First-principles data

Crystal	Symmetry	Case	Theory	Remark	Calculated smallest direct gap [eV]	lab value
monoclinic ordered Ga0.5Al0.5P0.75As0.25	Pm, No. 6	under biaxial strain of +3.6% in the (100) plane, other dimensions fixed	rSCAN	-	1.327	-
trigonal ordered ZnS0.5Se0.5	P3m1, No. 156	pressurized to 3 GPa	PBEsol	-	1.534	-
ScSbSe2Te	-	isolated sheet	LDA	-	1.276	-
monoclinic ordered Sn0.25Si0.75	Pm, No. 6	-	PBEsol	doubtful: the gap is so narrow that the bands may be crossed or inverted	0.111	-
β-Si3N4	-	-1% (0001) biaxial strain	HSE06@PBE	-	5.944	unstrained Si3N4 (Fd-3m): band gap 4.85 eV (powder, soft X-ray emission and absorption)
SiGe	Pnma	+2% uniaxial strain along [010]	mBJ	-	0.775	-
YLuAl2O6	I-42m	at 15 GPa	PBE0@PBE	-	6.370	-
ScGaN2	P3m1	+5.4% shear strain between [11-20] and [0001]	LDA	-	2.318	-
cubic ordered Mg0.5Zn0.5Al2S4	F-43m, No. 216	same cell size and shape as MgZnAl4Se8	PBEsol	-	1.864	-
tetragonal K2Si2O5	I41/a, No. 88	-	PBE	-	4.544	-
chalcopyrite BeSiN2	I-42d	+1.6% uniaxial strain along [001]	GW (G0W0@PBE)	-	5.150	-
W4Se7S	Cm	-3% biaxial strain in the (001) plane, other dimensions held	PBE	-	1.115	-
rhombohedral ScInO3	R3c, No. 161	-	HSE06	-	4.185	-
body-centered tetragonal ZnO	-	pressurized to 6 GPa	PBEsol	-	0.774	ZnO (P63mc) at ambient pressure: band gap 3.2 eV (300 K)
trigonal MoSeTe	P3m1, No. 156	+1.5% (0001) biaxial strain	r2SCAN+rVV10	-	0.565	-
wurtzite CuCl	-	-	B3PW91	-	2.104	CuCl (F-43m): band gap 3.4 eV (direct)